First-principles data

RhCu$_{3}$ in Cmmm / r2SCAN / DOS within ~0.2 eV of E$_{F}$ 0.683 states/eV per atom / average electron speed at the Fermi level 4.052 10⁵ m/s / Drude ħω_p (rms average over x, y and z) 6.023 eV / direction-averaged resistivity scaling figure of merit (ρ$_{0λ}$) 7.194 10⁻¹⁶ Ω m²
AgGaI$_{4}$ in I-4 / M06-SX / calculated min. direct gap 3.671 eV
Sn$_{4}$GeSe$_{5}$ in I4 / DD-RSH-CAM / calculated band gap E$_{g}$ 0.53 eV
Ba2NH in R3m / DD-RSH-CAM / calculated min. direct gap 2.625 eV
WCuAl in Fmmm / HSE06 / lowest q = 0 optical phonon frequency ν$_{opt}$ (minus sign if imaginary) 103.8 cm^-1
AsBrCd₂ in I-42d, no. 122 / HISS / calculated min. direct gap 1.794 eV / harmonic average of the effective mass of holes over crystal directions 0.825 m₀ / polycrystalline shear modulus in the Voigt-Reuss-Hill approximation 10.65 GPa / VRH-averaged elastic modulus E 28.97 GPa / elastic constant C$_{11}$ 39.16 GPa / elastic constant C$_{12}$ 30.65 GPa
YPdGa$_{2}$ in R-3m / HSEsol / DOS within ~0.2 eV of E$_{F}$ 0.344 states/eV per atom / average electron speed at the Fermi level 6.659 10⁵ m/s
WNbMo$_{6}$ in Amm2 / PET-OMAD-S (machine-learned potential) (remark: without LO-TO splitting) / top zone-centre optical mode 262 cm^-1
YScAlN$_{3}$ in P3m1, uniaxial strain ε = +0.8% along [1-100] / PBEsol / calculated band gap E$_{g}$ 0.25 eV
Cr$_{3}$FeAl$_{4}$ in P4/mmm / r2SCAN (remark: not the ground state) / calculated band gap E$_{g}$ 0.00 eV
ScNbO$_{4}$ (scandium orthoniobate) in C2/c, lattice fixed to that of LuNbO$_{4}$ / PBEsol / ε(0) 39.9
MgNi2Sb in Fm-3m / PBEsol (remark: without LO-TO splitting) / top zone-centre optical mode 284 cm^-1
Pt$_{2}$Ge in P6$_{3}$/mmc, lattice fixed to that of Ni$_{2}$Ge / PBEsol (remark: without LO-TO splitting) / top zone-centre optical mode 364 cm^-1
Rh$_{3}$Sn in I4/mmm / r2SCAN (remark: without LO-TO splitting) / top zone-centre optical mode 219 cm^-1
Pt$_{2}$ZnCu$_{5}$ in I4/mmm / HSE06 / calculated band gap E$_{g}$ 0.00 eV
Zr2MoN in Immm / optB88-vdW / DOS within ~0.2 eV of E$_{F}$ 0.735 states/eV per atom / average electron speed at the Fermi level 3.086 10⁵ m/s
Y$_{3}$Tl$_{3}$S$_{3}$TeSe$_{2}$ in Cm / rev-vdW-DF2 / atomic volume 28.4 Å³ per atom
rock-salt GaTe in Fm-3m, -3% uniaxial strain along [111] / HSE06 (remark: without LO-TO splitting) / top zone-centre optical mode 84 cm^-1 [observed: unstrained GaTe (monoclinic layered, C2/m): highest zone-centre phonon 280 cm⁻¹ (300 K, Raman spectroscopy)]
NaBC in P-6m2 / PBEsol / θ$_{D}$^el 998.7 K
HgMg3Te2Se2 in Cmm2 / HSE06 (remark: doubtful: it includes the strain energy of another functional's geometry) / energy of mixing ΔE$_{mix}$ (reference states: HgMg$_{3}$Se$_{4}$ and HgMg$_{3}$Te$_{4}$, both in space group P-43m) 16.74 meV per atom
HgZn$_{7}$S$_{8}$ in P3m1 / PBEsol+U / m$_{e}$* 0.18 m₀
LaRh$_{2}$Pt$_{3}$ in Cmmm / HSE12s / calculated band gap E$_{g}$ 0.00 eV
spinel MgIn2O4 in Fd-3m / HSE06 / calculated band gap E$_{g}$ 3.55 eV
IrCu$_{3}$ in P-6m2 / r2SCAN+SOC / atomic volume 12.5 Å³ per atom
VCrPt4 in Pmmm / AM05 / calculated band gap E$_{g}$ 0.00 eV
HfNb$_{3}$N$_{4}$ in Pmm2 / PBEsol / incompressibility 323 GPa
HfZrRu$_{2}$As$_{2}$ in P-4m2 / PBEsol / lowest q = 0 optical phonon frequency ν$_{opt}$ (minus sign if imaginary) 82.83 cm^-1
Ca$_{2}$MgO$_{3}$ in Immm / r2SCAN+D4 / direction-averaged optical dielectric constant 3.441 / mean long-wavelength refractive index 1.855
LiZrPtGa in F-43m, under biaxial strain of +4.5% in the (001) plane / optB88-vdW / atomic volume 16.5 Å³ per atom
BIBO (BIBO) / PBEsol / polycrystalline shear modulus in the Voigt-Reuss-Hill approximation 25.86 GPa / VRH-averaged elastic modulus E 65.10 GPa / Poisson's ratio (Hill) 0.259 / polycrystalline longitudinal elastic wave velocity v$_{l}$ 4.053 km/s / polycrystalline transverse sound velocity 2.313 km/s
GeGaSbSe in P3m1 / SevenNet-0+D3(BJ) (machine-learned potential) / polycrystalline shear modulus in the Voigt-Reuss-Hill approximation 14.23 GPa / VRH-averaged elastic modulus E 38.67 GPa / elastic constant C$_{11}$ 64.53 GPa / elastic constant C$_{12}$ 33.05 GPa / elastic constant C$_{13}$ 33.44 GPa / elastic constant C$_{33}$ 85.94 GPa
rocksalt titanium(IV) carbide in Fm-3m / r2SCAN / DOS within ~0.4 eV of E$_{F}$ 0.134 states/eV per atom / polycrystalline shear modulus in the Voigt-Reuss-Hill approximation 193.0 GPa / VRH-averaged elastic modulus E 464.8 GPa / elastic constant C$_{11}$ 523.4 GPa / elastic constant C$_{12}$ 131.2 GPa / elastic constant C$_{44}$ 191.0 GPa [observed: shear modulus 186 GPa (single crystal, 298 K), Young's modulus 462 GPa (5% porosity), C11 513 GPa (halite, single crystal), C12 113 GPa (cubic, single crystal, 298 K), C44 175 GPa (NaCl structure)]